{"formula": "Ac2Pd6Si", "sg": "R-3m", "case": "(0001) surface", "xc": "DFT (r2SCAN)", "vacuum work function [eV]": 3.9}
{"formula": "FeHfAs(210) slab", "sg": "#62", "xc": "DFT (r2SCAN)", "vacuum work function [eV]": 4.0}
{"formula": "RhPd3ZnIn3", "sg": "P4/nmm", "case": "(100) surface", "xc": "DFT (r2SCAN)", "vacuum work function [eV]": 4.6}
{"formula": "ScAgAl3", "sg": "Cmmm", "case": "(110) surface", "xc": "DFT (r2SCAN)", "vacuum work function [eV]": 4.1}
{"formula": "L12 AlCu3(111) slab", "sg": "#221", "xc": "DFT (r2SCAN)", "vacuum work function [eV]": 4.9}
{"formula": "La5CSb3(11-22) slab", "sg": "#193", "xc": "DFT (r2SCAN)", "vacuum work function [eV]": 2.7}
{"formula": "Sn4Pt(10-12) slab", "sg": "#152", "xc": "DFT (r2SCAN)", "vacuum work function [eV]": 4.4, "measured": "Sn4Pt (orthorhombic Sn4Pt, Ccce): work function 4.7 eV (film, (010) face, photoemission secondary electron cut-off)"}